Computed values

The (100) surface of Pb4SnSe2Te3 [I4mm] (4.4 Å film) was studied in HSEsol, where its theoretical direct gap Eg,dir equals 1.796 eV.
The (010) surface of K2PdS2 [Cmc21] (17.2 Å film) was studied in DFT (PBEsol), where its theoretical direct gap Eg,dir equals 0.703 eV.
Within HSEsol+SOC, monoclinic Pb₆S₅Te [P2/m] (remark: doubtful: the gap is so narrow that the bands may be crossed or inverted) is found to have a theoretical direct gap Eg,dir of 0.079 eV.
Within MS0, the (010) surface plane of orthorhombic ordered PbS₀.₇₅Se₀.₂₅ [Pmmn] (9.0 Å thick) is found to have a theoretical direct gap Eg,dir of 1.181 eV.
The (010) surface plane of orthorhombic CaAs₂ [Pnma] (7.6 Å thick) was studied in r2SCAN meta-GGA, where its theoretical direct gap Eg,dir equals 1.069 eV.
Within DFT (PBEsol), the (010) surface plane of monoclinic CaP₄ [P2₁/c] (10.3 Å thick) is found to have a theoretical direct gap Eg,dir of 0.915 eV.
Within r²SCAN+rVV10+SOC, MgCdZn3Te5 [Cm] is found to have a theoretical direct gap Eg,dir of 1.477 eV.
The (110) surface plane of orthorhombic AgBi₃O₄Br₂ [Amm2] (3.9 Å thick) was studied in vdW-DF3-opt1, where its theoretical direct gap Eg,dir equals 2.233 eV.
The (001) surface of BaTiO3 [P21/m] (6.3 Å film) was studied in vdW-DF2, where its theoretical direct gap Eg,dir equals 3.636 eV. As measured, bulk BaTiO3 (tetragonal, P4mm) has a smallest direct gap of 3.13 eV (single crystal, 298 K, from k^2 extrapolation, optical absorption edge).
Within HSE06 hybrid DFT, the (001) surface plane of tetragonal Sc₂MoO₆ [P4₂/mnm] (18.5 Å thick) is found to have a theoretical direct gap Eg,dir of 3.098 eV.
The (010) surface plane of orthorhombic HgZn₂O₃ [Fdd2] (15.3 Å thick) was studied in HSE06 hybrid DFT, where its theoretical direct gap Eg,dir equals 1.472 eV.
A 2D sheet of rhombohedral CdCl₂ [R3̄m] (2 monolayers) was studied in vdW-DF-cx, where its theoretical direct gap Eg,dir equals 3.752 eV. Measurements on bulk CdCl2 (R-3m) find a band gap of 6.4 eV (single crystal, near-normal-incidence reflectance).
Within HSE06 hybrid DFT, the (100) surface of GaAl2AsSb2 [I-4m2] (10.6 Å film) is found to have a theoretical direct gap Eg,dir of 1.348 eV.
tetragonal MgGa₂GeN₄ [I4̄2m] was studied in r2SCAN meta-GGA, where its theoretical direct gap Eg,dir equals 2.616 eV.
Within DFT (PBEsol), the (110) surface of NaGaO2 [I-42d] (7.3 Å film) is found to have a theoretical direct gap Eg,dir of 2.449 eV.
Within HSE06 hybrid DFT, the (112̄0) surface plane of trigonal KLiHgF₆ [P312] (8.1 Å thick) (remark: doubtful: the cells may differ in a second way, such as a distortion that only some of them made, so their differences needn't come from the stated change) is found to have a theoretical direct gap Eg,dir of 0.695 eV.
Within r²SCAN+D3(BJ)-ATM, a sheet of ZrSHBr [R3m] (4 layers) (remark: doubtful: the gap is so narrow that the bands may be crossed or inverted) is found to have a theoretical direct gap Eg,dir of 0.016 eV.
cubic BAs [F4̄3m] was studied in DFT-LDA, where its theoretical direct gap Eg,dir equals 3.263 eV. Experiment gives BAs (F-43m) a smallest direct gap of 4.12 eV (zinc blende, 300 K, spectroscopic ellipsometry).
Within HISS, the (11-20) surface of Ga2Al2BAs5 [R3m] (7.8 Å film) is found to have a theoretical direct gap Eg,dir of 2.030 eV.
Within HSE06 hybrid DFT, triclinic Ca₃SiO₄Br₂ [P1̄] is found to have a theoretical direct gap Eg,dir of 5.776 eV.
Within LAK, the (110) surface of CsK2Sb [Fm-3m] (12.1 Å film) is found to have a theoretical direct gap Eg,dir of 0.645 eV. Experimentally, bulk CsK2Sb (Fm-3m) has a band gap of 1.0 eV.
Within HSE06 hybrid DFT, monoclinic PbGe₂Br₆ [C2/m] is found to have a theoretical direct gap Eg,dir of 3.037 eV.
Within GW (G0W0@PBE), the (0001) surface plane of trigonal Na₃InCl₆ (18.5 Å thick) is found to have a theoretical direct gap Eg,dir of 6.868 eV.
The (100) surface of Cd5OS4 [I-4m2] (4.1 Å film) was studied in r2SCAN meta-GGA (remark: doubtful: the cells may differ in a second way, such as a distortion that only some of them made, so their differences needn't come from the stated change), where its theoretical direct gap Eg,dir equals 1.872 eV.
The (100) surface plane of tetragonal RaAgSF [P4/nmm] (6.4 Å thick) was studied in HISS+SOC, where its theoretical direct gap Eg,dir equals 2.677 eV.
The (010) surface of TlCdBr3 [Pnma] (4.1 Å film) was studied in HSE06 hybrid DFT, where its theoretical direct gap Eg,dir equals 4.732 eV.
Within HSEsol, the (110) surface plane of orthorhombic ordered Mg₀.₅Hg₀.₅S [Pmc2₁] (10.6 Å thick) is found to have a theoretical direct gap Eg,dir of 2.544 eV.
Within HISS, the (001) surface of Bi2SSe2 [Pnma] (5.8 Å film) is found to have a theoretical direct gap Eg,dir of 1.683 eV.
Within GW (G0W0@r²SCAN), the (110) surface of NaAlSe2 [I-42d] (7.0 Å film) is found to have a theoretical direct gap Eg,dir of 5.123 eV.
The (11-20) surface of LaPtBi [P63mc] (7.1 Å film) was studied in r2SCAN meta-GGA, where its theoretical direct gap Eg,dir equals 0.178 eV.
orthorhombic Cs₂AgVS₄ [Fddd] was studied in HISS, where its theoretical direct gap Eg,dir equals 3.022 eV.
The (100) surface of In3Al2P4As [C2] (13.6 Å film) was studied in r2SCAN meta-GGA, where its theoretical direct gap Eg,dir equals 0.924 eV.